DFT results

Task: estimate the HSE06 result for tetragonal iron gallium arsenide FeGaAs2 (I-42d).
Answer: theoretical energy gap 1.36 eV

Task: estimate the HSE06 result for rhombohedral ZnYAsO (R-3m).
Answer: theoretical energy gap 1.48 eV
When ZnYAsO (P4/nmm) is measured, the band gap is 1.9 eV (optical).

Task: estimate the r2SCAN+rVV10 result for rhombohedral NaSH (R3m).
Answer: theoretical energy gap 3.91 eV

Task: estimate the HSE06 result for BaSi2B2O8 (Pnma).
Answer: theoretical energy gap 7.52 eV

Q: What does HSE06 give for monoclinic RbKI2O6 (Pm)?
A: The theoretical energy gap is 3.83 eV.

Task: estimate the HSE06 result for CsGa2OF5 (I41md).
Answer: theoretical energy gap 5.10 eV

Q: What does HSE06+D3 give for orthorhombic GaTeI (Pnnm)?
A: The theoretical energy gap is 2.38 eV.

Task: estimate the HSE06+D3 result for orthorhombic InTeI (Pnnm).
Answer: theoretical energy gap 2.10 eV

Task: estimate the HSE06 result for orthorhombic potassium calcium hydride KCaH3 (Pnma).
Answer: theoretical energy gap 4.52 eV

Task: estimate the r2SCAN+rVV10 result for Hg2MoO4·H2O (P1).
Answer: theoretical energy gap 2.83 eV

Q: What does HSE06 give for trigonal magnesium gold scandium sulfide MgAuScS3 (P3m1)?
A: The theoretical energy gap is 2.59 eV.

Task: estimate the DD-r2SCANH with spin-orbit coupling result for double perovskite MoMgSr2O6 (I4/m).
Answer: theoretical energy gap 4.48 eV
As measured, it has a band gap of 2.7 eV (powder, diffuse reflectance).

Task: estimate the G0W0 with spin-orbit coupling result for Hg2MoO4 (Cmcm).
Answer: theoretical energy gap 3.83 eV

Q: What does r2SCAN give for trigonal silver rhodium sulfide AgRhS2 (P-3m1)?
A: The theoretical energy gap is 0.37 eV.

Task: estimate the DD-r2SCANH with spin-orbit coupling result for double perovskite NbInBa2O6.
Answer: theoretical energy gap 5.94 eV

Task: estimate the r2SCAN result for NaCaYCdF8 (I-4m2).
Answer: theoretical energy gap 6.04 eV

Q: What does r2SCAN+rVV10 give for CsRbPtP2 (Cmcm)?
A: The theoretical energy gap is 0.88 eV.

Task: estimate the HSE06 result for monoclinic UGeV2O10 (C2/c).
Answer: theoretical energy gap 3.48 eV

Task: estimate the r2SCAN+rVV10 result for cubic Yb-Pd compound YbPd (Pm-3m).
Answer: theoretical energy gap 0.00 eV
Experimentally, it has a band gap of 0 eV (CsCl-type, a metal, no gap).

Task: estimate the r2SCAN+rVV10 result for triclinic lithium calcium chloride Li3Ca2Cl7 (P-1).
Answer: theoretical energy gap 6.10 eV

Q: What does HSE06 give for tetragonal sodium praseodymium tungsten oxide Na5PrW4O16 (I41/a) (remark: 4f levels left out)?
A: The theoretical energy gap is 6.34 eV.

Q: What does HSE06 give for tetragonal thallium barium fluoride Tl2BaF4 (I4/mmm)?
A: The theoretical energy gap is 4.45 eV.

Q: What does r2SCAN give for tetragonal Sr-Pt-Ga compound SrPt2Ga2 (I4/mmm)?
A: The theoretical energy gap is 0.00 eV.

Task: estimate the r2SCAN+rVV10 result for rhombohedral Pb2LiSbTe4 (R-3m).
Answer: theoretical energy gap 0.33 eV

Task: estimate the HSE06 result for β-Si3N4.
Answer: theoretical energy gap 5.79 eV
When Si3N4 (amorphous) is measured, the band gap is 5.0 eV (stoichiometric).

Task: estimate the r2SCAN+rVV10 result for triclinic C4H3ON (P-1).
Answer: theoretical energy gap 2.32 eV

Q: What does HSE06 give for triclinic silver tungsten oxide Ag2W2O7 (P-1)?
A: The theoretical energy gap is 3.70 eV.

Task: estimate the HSE06+D3 result for portlandite (CaO2H2).
Answer: theoretical energy gap 6.18 eV

Q: What does r2SCAN give for orthorhombic Ga2ZnGeO6 (Pna21)?
A: The theoretical energy gap is 2.46 eV.

Task: estimate the HSE06 result for tetragonal potassium strontium niobium oxide K2SrNb2O7 (I4/mmm).
Answer: theoretical energy gap 2.95 eV

Q: What does HSE06 give for rhombohedral Li2GeTeO6 (R3)?
A: The theoretical energy gap is 4.97 eV.
Measurements on Li2GeTeO6 (R3) find a band gap of 4.65 eV (powder, diffuse reflectance).

Task: estimate the DD-r2SCANH with spin-orbit coupling result for monoclinic Sc2YSe3Cl3 (P2/c).
Answer: theoretical energy gap 3.12 eV